DFT (LDA) gives ordered HgSe0.5Te0.5 (#156) a mass per unit volume of 8.196 g/cm³, a mean NN distance of 2.671 Å, a lattice parameter a of 4.426 Å, a lattice constant c of 7.258 Å and an average Hg-site bond length (4 nearest neighbors) of 2.716 Å.

In experiments on MgSiN2 (Pna21), the density is 3140 kg/m³, or 3.14 g/cm³ (ceramic, 300 K). DFT-PBE predicts that MgSiN2 (magnesium silicon nitride) (#156) has a mass per unit volume of 3.011 g/cm³, a mean NN distance of 1.793 Å, a lattice parameter a of 3.107 Å, a lattice constant c of 5.306 Å and an average distance from the Si site to its first coordination shell of 1.647 Å.

DFT (r2SCAN) gives Sc4Y3N7 (C2/m) a mass per unit volume of 5.035 g/cm³, a mean NN distance of 2.266 Å, a lattice parameter a of 10.97 Å, a cell length b of 3.316 Å, a lattice constant c of 9.922 Å and a ∠(a, c) of the conventional cell of 95.44 deg.

DFT (r2SCAN) gives YGaN2 (#156) a mass per unit volume of 5.218 g/cm³, a mean NN distance of 2.027 Å, a lattice parameter a of 3.538 Å, a lattice constant c of 5.480 Å and an average Y-site bond length (4 nearest neighbors) of 2.207 Å.

DFT (LDA) gives NaAg2PS4 (P-42c) a mass per unit volume of 3.925 g/cm³, a mean NN distance of 2.233 Å, a lattice parameter a of 5.436 Å and a lattice constant c of 11.40 Å.

rev-vdW-DF2 gives PbGe5C2 (#156) a mass per unit volume of 6.863 g/cm³, a mean NN distance of 2.254 Å, a lattice parameter a of 3.310 Å, a lattice constant c of 15.16 Å and an average distance from the Pb site to its first coordination shell of 2.989 Å.

DFT-PBE predicts that Sr2ZrNbO6 (#123) has a mass per unit volume of 5.412 g/cm³, a mean NN distance of 2.210 Å, a lattice parameter a of 5.825 Å, a lattice constant c of 4.118 Å and an average Nb-site bond length (6 nearest neighbors) of 2.033 Å.

DFT-PBE predicts that Al4NPAs2 (#160) has a mass per unit volume of 3.242 g/cm³, a mean NN distance of 2.238 Å, a lattice parameter a of 3.792 Å, a lattice constant c of 37.36 Å and an average distance from the Al site to its first coordination shell of 2.316 Å.

DFT-PBEsol gives LiSbOSe (#160) a mass per unit volume of 5.490 g/cm³, a mean NN distance of 2.470 Å, a lattice parameter a of 3.654 Å, a lattice constant c of 17.56 Å and an average Se-site bond length (6 nearest neighbors) of 2.739 Å.

In the lab, AlAs (cubic, F-43m) shows a density of 3.76 g/cm³ (300 K). DFT-PBE gives rock-salt AlAs (Fm-3m) a mass per unit volume of 4.526 g/cm³, a mean NN distance of 2.654 Å, a lattice parameter a of 5.308 Å and an average Al-site bond length (6 nearest neighbors) of 2.654 Å.

DFT-PBEsol gives ordered Zr0.5Ti0.5Si2 (#38) a mass per unit volume of 4.590 g/cm³, a mean NN distance of 2.529 Å, a lattice parameter a of 3.609 Å, a cell length b of 3.596 Å and an average Zr-site bond length (10 nearest neighbors) of 2.780 Å.

In experiments on CaTl (Pm-3m), a = 3.852 Å (B2). DFT-PBE gives B2 CaTl a mass per unit volume of 6.820 g/cm³, a mean NN distance of 3.381 Å, a lattice parameter a of 3.904 Å and an average Tl-site bond length (8 nearest neighbors) of 3.381 Å.

In experiments on unstrained BaMoO3 (perovskite type, Pm-3m), the density is 7.079 g/cm³ (X-ray cell volume). DFT-PBEsol gives cubic perovskite BaMoO3 (+1% biaxial strain in the (110) plane) a mass per unit volume of 7.130 g/cm³, a mean NN distance of 2.175 Å, a smallest first-neighbour distance of oxygen of 2.010 Å, a longest O bond length in the first coordination shell of 2.028 Å and a strain perpendicular to the (110) plane of -0.829 %.

rev-vdW-DF2 gives AlB2P3 (#42) a mass per unit volume of 2.038 g/cm³, a mean NN distance of 1.923 Å, a lattice parameter a of 3.397 Å, a lattice constant c of 18.24 Å and an average distance from the P site to its first coordination shell of 1.894 Å.

Experiment gives NaNbO3 (orthorhombic, Pbcm) a density of 4.55 g/cm³. DFT (LDA) gives NaNbO3 (sodium metaniobate) (#33) a mass per unit volume of 4.791 g/cm³, a mean NN distance of 2.001 Å, a lattice parameter a of 5.466 Å, a cell length b of 5.380 Å, a lattice constant c of 7.728 Å and a shortest Nb nearest-neighbor distance of 1.895 Å.

DFT-PBE gives TaW4 (#69) a mass per unit volume of 18.50 g/cm³, a mean NN distance of 2.750 Å, a lattice parameter a of 3.200 Å, a cell length b of 4.540 Å, a lattice constant c of 22.65 Å and an average W-site bond length (8 nearest neighbors) of 2.770 Å.

DFT-PBE gives Mg2ZnS3 (#164) a mass per unit volume of 3.336 g/cm³, a mean NN distance of 2.584 Å, a lattice parameter a of 3.670 Å, a lattice constant c of 8.970 Å and an average S-site bond length (6 nearest neighbors) of 2.593 Å.

DFT-PBEsol predicts that LuRu3Si2 (#191) has a mass per unit volume of 9.558 g/cm³, a mean NN distance of 2.521 Å, a lattice parameter a of 5.441 Å, a lattice constant c of 3.620 Å and an average Lu-site bond length (20 nearest neighbors) of 3.265 Å.

In experiments on ZrAg (P4/nmm), a = 3.47 Å (TiCu type (B11)). DFT (r2SCAN) predicts that B11 ZrAg (P4/nmm) has a mass per unit volume of 8.261 g/cm³, a mean NN distance of 2.908 Å, a lattice parameter a of 3.480 Å, a lattice constant c of 6.609 Å and an average Zr-site bond length (12 nearest neighbors) of 3.145 Å.

In experiments on NaReO4 (I41/a), the density is 5.39 g/cm³ and a = 5.36, c = 11.72 Å (scheelite type). DFT-PBE predicts that NaReO4 (I41/a) has a mass per unit volume of 5.043 g/cm³, a mean NN distance of 1.883 Å, a lattice parameter a of 5.510 Å, a lattice constant c of 11.85 Å and an average Na-site bond length (8 nearest neighbors) of 2.651 Å.

DFT (LDA) gives CuBe2As2 (#164) a mass per unit volume of 5.590 g/cm³, a mean NN distance of 2.273 Å, a lattice parameter a of 3.587 Å, a lattice constant c of 6.167 Å and an average Cu-site bond length (6 nearest neighbors) of 2.540 Å.

DFT-PBEsol predicts that ordered Mg0.75Cd0.25O (#221) (-1% biaxial strain in the (110) plane) has a mass per unit volume of 4.941 g/cm³, a mean NN distance of 2.176 Å, a smallest first-neighbour distance of oxygen of 2.176 Å, a longest O bond length in the first coordination shell of 2.194 Å and a strain perpendicular to the (110) plane of 0.682 %.

DFT (r2SCAN) gives ordered Hf0.25Zr0.75S2 (#12) a mass per unit volume of 4.821 g/cm³, a mean NN distance of 2.607 Å, a lattice parameter a of 14.99 Å, a cell length b of 4.353 Å, a lattice constant c of 7.585 Å and a ∠(a, c) of the conventional cell of 99.55 deg.

Experimentally, TaN (P63/mmc) has a = 3.048, c = 4.918 Å (diffraction). Experimentally, TaN (hexagonal, P-62m) has a density of 14.36 g/cm³ (theoretical (X-ray) density). DFT-PBEsol gives TaN (tantalum(III) nitride) (#194) a mass per unit volume of 15.24 g/cm³, a mean NN distance of 2.222 Å, a lattice parameter a of 2.892 Å, a lattice constant c of 5.864 Å and an average Ta-site bond length (6 nearest neighbors) of 2.222 Å.